First-principles data

With r²SCAN, we obtain for Ti7MoO8(SO4)8 [P1] a maximum magnetic moment on an individual atom of 0.77 μB, a magnetization of 0.00 T and an energy of the lowest non-ferromagnetic order relative to the ferromagnetic state of -5 meV per magnetic atom.
Calculations on AgCuO<sub>4</sub>V [Pnma] with r²SCAN+U yield a maximum magnetic moment on an individual atom of 0.64 μB, a magnetization of 0.00 T and an energy of the lowest non-ferromagnetic order relative to the ferromagnetic state of -27 meV per magnetic atom. As measured, it has an ordered moment of 0.13 μB (for Cu, 0.13 K, neutron powder diffraction).
With r²SCAN, we obtain for InPt<sub>2</sub>U<sub>2</sub> [P4/mbm] (remark: the magnetic order is undecided) a maximum magnetic moment on an individual atom of 2.17 μB, a magnetization of 0.00 T, a modulus of the electron spin polarization P(E<sub>F</sub>) of 0.00 % and an energy of the lowest non-ferromagnetic order relative to the ferromagnetic state of -12 meV per magnetic atom.
Calculations on NbNpO<sub>4</sub> [C2/c] with r²SCAN yield a maximum magnetic moment on an individual atom of 3.38 μB, a magnetization of 0.00 T and an energy of the lowest non-ferromagnetic order relative to the ferromagnetic state of -5 meV per magnetic atom.
Calculations on C<sub>4</sub>NbTi<sub>5</sub> [C2/m] with r²SCAN (remark: the magnetic order is undecided) yield a maximum magnetic moment on an individual atom of 0.09 μB, a magnetization of 0.06 T, a modulus of the electron spin polarization P(E<sub>F</sub>) of 23 % and an energy of the lowest non-ferromagnetic order relative to the ferromagnetic state of 1 meV per magnetic atom.
Calculations on Ir<sub>3</sub>O<sub>8</sub>Sr<sub>2</sub> [R-3m] with r²SCAN yield a maximum magnetic moment on an individual atom of 0.32 μB, a magnetization of 0.06 T, a modulus of the electron spin polarization P(E<sub>F</sub>) of 81 % and an energy of the lowest non-ferromagnetic order relative to the ferromagnetic state of -4 meV per magnetic atom.
With r²SCAN, we obtain for CoV<sub>8</sub> [C2/m] (remark: the magnetic order is undecided) a maximum magnetic moment on an individual atom of 0.61 μB, a magnetization of 0.11 T and a modulus of the electron spin polarization P(E<sub>F</sub>) of 25 %.
Calculations on ScTi [P-6m2] with r²SCAN+rVV10 yield a maximum magnetic moment on an individual atom of 0.82 μB, a magnetization of 0.00 T, a modulus of the electron spin polarization P(E<sub>F</sub>) of 0.00 % and an energy of the lowest non-ferromagnetic order relative to the ferromagnetic state of -19 meV per magnetic atom.
Calculations on CrLi<sub>2</sub>NaO<sub>4</sub> [I-42m] with r²SCAN+U (remark: the magnetic order is undecided) yield a maximum magnetic moment on an individual atom of 0.80 μB, a magnetization of 0.00 T and an energy of the lowest non-ferromagnetic order relative to the ferromagnetic state of -1 meV per magnetic atom.
With r²SCAN, we obtain for ReCo7Pd24 [Pm-3m] a maximum magnetic moment on an individual atom of 2.43 μB, a magnetization of 0.59 T, a modulus of the electron spin polarization P(E<sub>F</sub>) of 44 % and an energy of the lowest non-ferromagnetic order relative to the ferromagnetic state of 6 meV per magnetic atom.
With r²SCAN, we obtain for ZnZr<sub>63</sub> [Im-3m] (remark: the magnetic order is undecided) a maximum magnetic moment on an individual atom of 0.31 μB, a magnetization of 0.01 T and a modulus of the electron spin polarization P(E<sub>F</sub>) of 4 %.
With r²SCAN, we obtain for Ta2Nb3O12 [Pbcn] (remark: the magnetic order is undecided) a maximum magnetic moment on an individual atom of 0.08 μB, a magnetization of 0.03 T, a modulus of the electron spin polarization P(E<sub>F</sub>) of 47 % and an energy of the lowest non-ferromagnetic order relative to the ferromagnetic state of 1 meV per magnetic atom.
With r²SCAN, we obtain for Ag<sub>16</sub>Cd<sub>7</sub>O<sub>32</sub>Si<sub>8</sub>V [P1] (remark: the magnetic order is undecided) a maximum magnetic moment on an individual atom of 1.44 μB, a magnetization of 0.03 T, a modulus of the electron spin polarization P(E<sub>F</sub>) of 2 % and an energy of the lowest non-ferromagnetic order relative to the ferromagnetic state of 0.0 meV per magnetic atom.
Calculations on PdSbO4 [I41md] with r²SCAN yield a maximum magnetic moment on an individual atom of 0.66 μB, a magnetization of 0.17 T, a modulus of the electron spin polarization P(E<sub>F</sub>) of 99 % and an energy of the lowest non-ferromagnetic order relative to the ferromagnetic state of 13 meV per magnetic atom.
With r²SCAN, we obtain for BiO<sub>7</sub>Ti<sub>8</sub> [Cmmm] (remark: the magnetic order is undecided) a maximum magnetic moment on an individual atom of 0.29 μB, a magnetization of 0.05 T, a modulus of the electron spin polarization P(E<sub>F</sub>) of 26 % and an energy of the lowest non-ferromagnetic order relative to the ferromagnetic state of 1 meV per magnetic atom.
With r²SCAN+rVV10, we obtain for DyGa [Cmcm] (remark: 4f moments left out) a maximum magnetic moment on an individual atom of 0.09 μB, a magnetization of 0.06 T, a modulus of the electron spin polarization P(E<sub>F</sub>) of 37 % and an energy of the lowest non-ferromagnetic order relative to the ferromagnetic state of 9 meV per magnetic atom. Measurements on DyGa (Cmcm) find an ordered moment of 9.8 μB (for Dy, give or take 0.2, at 3 K, by neutron diffraction).